formula; symmetry; case; method; remark; result; experimental value
potassium wolframate (K₂WO₄); C2/m; biaxial ε∥ = +0.8%, (001) plane; DFT-PBEsol; -; "cell parameter a 12.42 Å; b-axis lattice constant 6.149 Å; c-axis lattice parameter 7.517 Å; density 4.210 g/cc; average nearest-neighbor distance ⟨dNN⟩ 2.033 Å; minimum first-shell coordination distance d_min of O 1.785 Å"; "K2WO4 (C2/m): a = 12.39, b = 6.105, c = 7.56 Å (crystal structure determination, on the paper's own axes); unstrained K2WO4 (monoclinic, C2/m): density = 4.208 g/cm³"
In₂Ga₂Se₃Te; -; sheet, strained +1.5% along both in-plane axes; DFT-PBE; doubtful; EA 4.23 eV; -
alpha-strontium disilicide; -; -; PET-OMat-S (machine-learned potential); -; softest optical mode frequency at q = 0 (negative if unstable) 80.20 cm-1; -
WCrO₄; Cmmm; [001] axis strained uniaxially by +1%; MACE-MPA-0 (machine-learned potential); doubtful: it relaxed to a cell whose proportions differ from the given one's by over 8%; "elastic strain energy 1.105 meV/atom; uniaxial normal stress (compression negative) 3.130 GPa"; -
yttrium tritelluride (YTe₃); Cmcm; sheared by +3% between the [010] and [001] axes; PBE+D3(BJ); -; "mean density of states in a window of roughly ±0.2 eV centred on EF 0.238 states/eV per atom; elastic strain energy 1.561 meV/atom; shearing stress (τ) 0.571 GPa"; -
Zr₂Ti₃N₅; I4/mmm; biaxial ε∥ = +1.5%, (001) plane; revPBE; -; computed energy band gap 0.00 eV; -
Co₃Pd; C2/m; -; EAM (force field); -; volume per atom 12.3 Å3/atom; -
Hf2CoPt3Si4; C222; -; PW91; doubtful: it includes the strain energy of another functional's geometry; ΔHf -0.70 eV atom⁻¹; -
L21 Co₂MnGa; -; -; DFT-PBEsol; -; "mean density of states in a window of roughly ±0.2 eV centred on EF 0.546 states/eV per atom; mean Fermi velocity ⟨vF⟩ 2.048 10⁵ m/s; spin polarization near EF 75.80 %; Hill-averaged shear modulus GH 94.56 GPa; Young's modulus (Voigt–Reuss–Hill average) 248.4 GPa; elastic tensor component C11 279.2 GPa"; -
double perovskite Ba₂CoWO₆; -; -; DFT-r2SCAN; -; maximum site-projected spin moment 2.700 μ_B; ordered moment = 2 μB (cubic double perovskite, rock-salt ordered, powder, for Co, 2 K, neutron diffraction)
MgCd₃S₄; Amm2; -; DFT-PBE; -; ΔHf -0.85 eV atom⁻¹; -
LaZrBr₂; -; sheet, strained +1.2% along both in-plane axes; DFT-r2SCAN; doubtful; work function 4.33 eV; -